Simulation summary

- Mn₅CoNi (R3m, No. 160), (0001)-plane biaxial strain: +2%, cell clamped out of plane: DFT (r2SCAN) average distance from each atom to its closest neighbor 2.439 Å, minimum first-shell coordination distance d_min of Co 2.418 Å, maximum distance from Co to its first-shell neighbors 2.505 Å
- Hf5Mo4 (P-3m1): r2SCAN+SOC mean atomic volume 18.8 Å3/atom
- H₄GeNI₃ (R3, No. 146): SevenNet-0+D3(BJ) (machine-learned potential) (remark: doubtful: it relaxed to a cell whose proportions differ from the given one's by over 8%) min. optical phonon freq. at Γ (imag. as negative) -112.1 1/cm
- hanawaltite (Hg₇O₃Cl₂), (001) biaxial strain, ε = +1%: hybrid DFT (HSE06) mean atomic volume 23.8 Å3/atom; vs experiment: unstrained Hg7O3Cl2 (Pbcm): volume 22.09 Å³/atom (diffraction)
- Fe₂PtMnNi₄ (P4/mmm, No. 123): DFT (LDA) mean atomic volume 11.0 Å3/atom
- NbW₃S₄Se₄ (Imm2, No. 44), +1% axial strain in the [001] direction: HSE06+D3(BJ) density of states within about 0.4 eV of the Fermi energy 0.228 states/eV per atom
- CH₇N₇O₄ (Pc, No. 7), (001)-plane biaxial strain: +1.5%, cell clamped out of plane: rVV10 computed smallest valence-to-conduction band gap at the same k-point 2.280 eV
- NbVIr₁₀ (C2/m, No. 12), fixed ZrNbIr₁₀ cell: DFT (r2SCAN) average distance from each atom to its closest neighbor 2.708 Å, average distance from the V site to its 12 nearest neighbors 2.734 Å
- Na₂AgTl₃S₆ (C2/m, No. 12), (001) biaxial strain, ε = +1.5%: DFT (r2SCAN) mean atomic volume 22.1 Å3/atom
- SrLa₂Al₂Ge₄ (P1, No. 1), ordered Cm structure: DFT (r2SCAN) mean atomic volume 23.5 Å3/atom
- AlPd₆Te (P4/mmm, No. 123), fixed ScPd₆Te cell: hybrid DFT (HSE06) density of states within about 0.2 eV of the Fermi energy 0.299 states/eV per atom, GH 37.48 GPa, E_Hill 102.4 GPa, stiffness matrix element C11 171.0 GPa, stiffness matrix element C12 111.9 GPa, stiffness matrix element C13 103.5 GPa
- As4SO7 (P-1): SevenNet-0+D3(BJ) (machine-learned potential) mean atomic volume 15.9 Å3/atom
- MgCd₂Y₃Au₂Ag (Amm2, No. 38), Amm2 site ordering, fraction of unlike pairs = 33%: PET-MAD-S 1.6 (machine-learned potential) mean atomic volume 22.7 Å3/atom
- TiSeO₅ (C2/c, No. 15): DFT (r2SCAN) computed E_gap 2.69 eV
- Co₃Pd₂Ni (Imma, No. 74): PET-OMat-S (machine-learned potential) (remark: doubtful: it relaxed to a cell whose proportions differ from the given one's by over 8%) mean atomic volume 12.5 Å3/atom
- Hf3NiCo2 (P-3m1): DFT (r2SCAN) (remark: doubtful: it includes the strain energy of another functional's geometry) formation enthalpy -0.41 eV/atom